DFT results

Calculations on orthorhombic MgZn$_{4}$SeTe$_{4}$ (space group Imm2) with PBEsol yield a calculated smallest direct gap of 1.250 eV. With MACE-MPA-0 (machine-learned potential), we obtain for TaW2Ru2 (space group I4/mmm) a formation energy of 0.09 eV/atom. With PET-OMAD-S (machine-learned potential), we obtain for trigonal In$_{2}$Al$_{4}$P$_{3}$As$_{3}$ (space group P3m1) (ε$_{biax}$ = -1% in the (0001) plane) (remark: without LO-TO splitting) a highest zone-center phonon frequency of 446 cm-1. With r²SCAN, we obtain for monoclinic SrCaHf$_{3}$O$_{8}$ (space group Cm) a static dielectric constant of 14.5. Calculations on rhombohedral Ca$_{2}$Cu$_{3}$Si (space group R$\bar{3}$m) with r²SCAN yield a density of states within about 0.2 eV of the Fermi level of 0.426 states/eV per atom, a Drude plasma energy (mean over directions) of 4.953 eV, a Drude plasma energy (in the basal plane) of 4.379 eV, a Drude plasma energy (along c) of 5.936 eV, a resistivity times mean free path, ρλ (mean over directions) of 13.58 10⁻¹⁶ Ω m² and a resistivity times mean free path, ρλ (in the basal plane) of 16.61 10⁻¹⁶ Ω m². Calculations on tetragonal MgCd$_{2}$HgSe$_{4}$ (space group I$\bar{4}$2m) with PBEsol yield a lowest optical phonon at the zone centre (negative if imaginary) of 33.41 cm⁻¹. Calculations on Pt3Zn (space group P4/mmm) with SevenNet-l3i5 (machine-learned potential) yield a formation energy of -0.28 eV/atom. With PBEsol, we obtain for ilmenite-type zinc metasilicate (space group R$\bar{3}$) a static dielectric constant of 13.2. With r²SCAN, we obtain for monoclinic Fe$_{2}$CoB$_{2}$ (space group P2/m) a density of states within about 0.4 eV of the Fermi level of 0.579 states/eV per atom, a spin polarisation near the Fermi level of -47.37 %, a highest zone-centre vibration of the computed cell of 814.9 cm⁻¹ and a largest spin moment on one atom of 2.464 μB. Calculations on IrPdCuGa (space group F-43m) (-2% biaxial strain in the (001) plane) with r²SCAN yield a density of states within about 0.2 eV of the Fermi level of 0.324 states/eV per atom, a mean Fermi velocity of 6.201 10⁵ m/s, an energy relative to the unstrained cell of 5.642 meV/atom and a mean in-plane stress, positive in tension of -3.308 GPa. With r²SCAN, we obtain for ZnRuGa (space group Cmcm) a density of 9.453 g/cm³, a mean distance to the nearest neighbour of 2.551 Å, a lattice constant a of 4.412 Å, a lattice constant b of 8.449 Å, a lattice constant c of 4.452 Å and a mean distance from the Zn site to its 14 nearest neighbours of 2.802 Å. Calculations on Sc₆AlGaSi₄ (space group #12) (+0.8% biaxial strain in the (001) plane) with vdW-DF2 yield a calculated band gap of 0.00 eV. Calculations on tetragonal Sc$_{3}$Pd$_{2}$Ni (space group P4/mmm) (ε_[110] = -3%, uniaxial) with optB88-vdW yield a density of states within about 0.2 eV of the Fermi level of 0.656 states/eV per atom and a uniaxial stress, positive in tension of -3.475 GPa. Calculations on rhombohedral Nb$_{2}$WB$_{6}$ (space group R$\bar{3}$m) (at the lattice parameters of Mo$_{2}$WB$_{6}$) with HSE06 yield a density of states within about 0.2 eV of the Fermi level of 0.335 states/eV per atom. With PBEsol, we obtain for hexagonal BaRh$_{3}$Sn$_{2}$ (space group P6/mmm) (remark: doubtful: the k-mesh, or the interpolation on it, may be too coarse) a density of states within about 0.2 eV of the Fermi level of 0.329 states/eV per atom. Calculations on tetragonal SrAuCuGe$_{2}$ (space group I$\bar{4}$m2) (+2.25% biaxial (001) strain at constant perpendicular cell length) with PET-OMat-S (machine-learned potential) (remark: without LO-TO splitting) yield a highest zone-center phonon frequency of 187 cm-1. With r²SCAN, we obtain for cubic CsInCl$_{3}$ (space group Fm$\bar{3}$m) a formation energy of -1.73 eV/atom. Calculations on tetragonal potassium pentafluoroaluminate (space group P4/mmm) with r²SCAN yield a formation energy of -3.52 eV/atom. Calculations on RuPdP (space group P4/nmm) with MACE-MPA-0 (machine-learned potential) yield a lowest optical phonon at the zone centre (negative if imaginary) of 60.96 cm⁻¹. With HSE06, we obtain for monoclinic CuCdGaS$_{3}$ (space group Cm) (remark: doubtful) a hole mass (harmonic mean over directions) of 0.469 m_e. With OFR2, we obtain for monoclinic Pt$_{2}$CoNiCu$_{2}$Al$_{4}$ (space group Cm) (remark: doubtful: it includes the strain energy of another functional's geometry) a formation energy of -0.47 eV/atom. Calculations on Pt8Ga (space group I4/mmm) with r²SCAN (remark: without LO-TO splitting) yield a highest zone-center phonon frequency of 178 cm-1. Calculations on K2GeBr4 (space group C2/m) (+1% biaxial strain in the (001) plane, other dimensions held) with r²SCAN+D3(BJ) yield a mean electronic relative permittivity of 3.675 and a long-wavelength refractive index (mean over directions) of 1.917. With PBEsol, we obtain for RhCoP (space group P4/nmm) a volume of 11.6 Å³/atom. With OFR2, we obtain for MnRu2Sn (space group Fm-3m) (remark: not the ground state) a density of states within about 0.2 eV of the Fermi level of 0.762 states/eV per atom, a mean Fermi velocity of 2.780 10⁵ m/s, a spin polarisation near the Fermi level of 89.09 % and a largest spin moment on one atom of 3.184 μB. Measurements on MnRu2Sn (Fm-3m) find an ordered moment of 3.4 μB (for Mn, 15 K, neutron powder diffraction). Calculations on trigonal MgYAu$_{2}$Ga$_{2}$ (space group P$\bar{3}$m1) with PET-OMat-S (machine-learned potential) yield a volume of 19.7 Å³/atom. Calculations on orthorhombic SnAs$_{3}$ (space group Pmm2) with PBEsol yield a volume of 22.1 Å³/atom. With vdW-DF-cx, we obtain for ZrSnSe4 (space group P-1) a density of states within about 0.4 eV of the Fermi level of 0.304 states/eV per atom. With EAM (force field), we obtain for cubic CuAl (space group Pm$\bar{3}$m) (+2.4% biaxial (001) strain at constant perpendicular cell length) a lowest optical phonon at the zone centre (negative if imaginary) of 285.2 cm⁻¹. With HSE06, we obtain for tetragonal MgScAuPt (space group P4mm) (at the lattice parameters of MgScIrPt) a calculated band gap of 0.00 eV. Calculations on NaN3 (space group R-3m) with SevenNet-0 (machine-learned potential) yield a volume of 15.3 Å³/atom. Calculations on orthorhombic NbZr$_{3}$ (space group Pmm2) with PBEsol yield a density of 7.288 g/cm³, a mean distance to the nearest neighbour of 2.978 Å, a lattice constant a of 3.543 Å, a lattice constant b of 4.739 Å, a lattice constant c of 4.974 Å and a mean distance from the Nb site to its 12 nearest neighbours of 3.118 Å.